Simulation summary

evGW0@r2SCAN run on Li5GaO4 (space group P2/m) finished: calculated smallest valence-to-conduction band gap at the same k-point = 6.912 eV
r²SCAN run on LaNiBi (space group F-43m), +3.6% shear deformation between [001] and [110] finished: E(ε) − E(0) = 2.683 meV/atom, τ_shear = 0.944 GPa
MGGAC run on BaCuGe2 (space group R-3m), at the lattice parameters of BaPdGe2 finished: average Fermi velocity = 5.556 10⁵ m/s
HSE run on CaYZn (space group I4mm) finished: lowest q = 0 optical phonon frequency ν_opt (minus sign if imaginary) = 119.9 cm-1
r2SCAN+rVV10 run on MgIr2Ga (space group P4/mmm) finished: mean atomic volume = 13.9 Å3/atom
r²SCAN run on NaCd2AlS4 (space group I-42m), at the lattice parameters of AgCd2AlS4 finished: nearest-neighbor distance averaged over all atoms = 2.361 Å, mean Na-site bond distance (CN = 4) = 2.638 Å
HSEsol run on Ca2MgPd2 (space group Immm), (001) plane strained biaxially by +0.8% finished: mean atomic volume = 22.5 Å3/atom
GGA-PBEsol run on SnZrSiGeO7 (space group P1) (remark: doubtful) finished: electron band mass = 1.38 m₀
AM05 run on Cd2Zn2STe3 (space group P3m1) finished: G_Hill = 15.57 GPa, E_VRH = 42.41 GPa, elastic tensor component C11 = 68.97 GPa, elastic tensor component C12 = 40.18 GPa, elastic tensor component C13 = 37.53 GPa
MACE-MPA-0 (machine-learned potential) run on Ta4W3 (space group I4/mmm) finished: E_f = -0.10 eV per atom
r²SCAN run on Cd2HgSeTe2 (space group Cm) finished: mean atomic volume = 33.1 Å3/atom
BEEF-vdW run on CaCd2Sb2 (space group P-3m1), at 2 GPa finished: mean atomic volume = 28.8 Å3/atom; vs experiment: CaCd2Sb2 (P-3m1) at ambient pressure: volume = 28.44 Å³/atom (diffraction)
AM05 run on half-Heusler ZrRuTe finished: E_f = -0.69 eV per atom
r2SCAN+D3(BJ) run on Ga3Al3TeSe2S3 (space group P31m), -1% biaxial strain in the (0001) plane finished: lowest q = 0 optical phonon frequency ν_opt (minus sign if imaginary) = 67.08 cm-1
GGA-PBEsol run on HfPtSi (space group F-43m), at 2.5 GPa finished: mean atomic volume = 18.1 Å3/atom; vs experiment: HfPtSi (Pnma) at ambient pressure: volume = 15.91 Å³/atom (diffraction)
GGA-PBEsol run on ScHfMo4 (space group F-43m) finished: DOS within ~0.2 eV of EF = 0.713 states/eV per atom, G_Hill = 64.86 GPa, E_VRH = 174.8 GPa, elastic tensor component C11 = 262.8 GPa, elastic tensor component C12 = 156.2 GPa, elastic tensor component C44 = 73.95 GPa
r²SCAN run on In2GaAs3 (space group Cmc2_1) finished: mean atomic volume = 26.5 Å3/atom
r²SCAN run on Ta3In (space group P4/mmm), +2.4% strain applied along the [001] axis finished: phonon-induced electrical resistivity parallel to the basal plane at 300 K = 22.06 μΩ·cm, c-axis ρe-ph at 300 K = 63.87 μΩ·cm, λe-ph = 0.351, electronic mean free path at T = 300 K = 6.280 nm
r2SCAN0 run on Li2GaAlSe2S2 (space group C2), at the lattice parameters of Li2InAlSe2S2 finished: calculated smallest valence-to-conduction band gap at the same k-point = 3.911 eV
r²SCAN run on FeCu3C6N6 (space group P-31m) (remark: doubtful: the run may have ended in a false, metastable or unconverged electronic or spin state) finished: lowest q = 0 optical phonon frequency ν_opt (minus sign if imaginary) = -693.5 cm-1
PET-OMat-S (machine-learned potential) run on In3AlNAs3 (space group Cm) finished: E_f = -0.12 eV per atom
CAM-B3LYP run on Sr2LaTaO6 (space group R-3) finished: bulk elastic modulus = 131 GPa
MACE-MPA-0 (machine-learned potential) run on LaCdO2Br (space group I4mm) finished: mean atomic volume = 21.6 Å3/atom
GGA-PBEsol run on MgAl2B6 (space group R-3m) finished: bulk elastic modulus = 182 GPa
PET-MAD-S 1.6 (machine-learned potential) run on AlB4N5 (space group I-4m2), -2% strain applied along the [110] axis finished: mean atomic volume = 6.6 Å3/atom
GGA-PBEsol run on GaAuBi2 (space group R3m) finished: DOS within ~0.2 eV of EF = 0.538 states/eV per atom, average Fermi velocity = 5.965 10⁵ m/s
DD-PBE0 run on Cd2Mg4S3Se3 (space group P3m1) finished: calculated smallest valence-to-conduction band gap at the same k-point = 2.915 eV
optPBE-vdW run on In2C3 (space group C2/m) finished: calculated band gap = 0.00 eV
optB88-vdW run on Mg2Pd3Zn (space group P4/mmm) finished: DOS within ~0.2 eV of EF = 0.329 states/eV per atom
mTASK run on NaLiSn2Br6 (space group R3) finished: calculated band gap = 4.19 eV
TASK run on CsKCd2As2 (space group P-3m1) finished: electron band mass = 0.06 m₀
DFT-LDA run on KRbZrClI3Br2 (space group P1) (remark: doubtful) finished: electron band mass = 1.17 m₀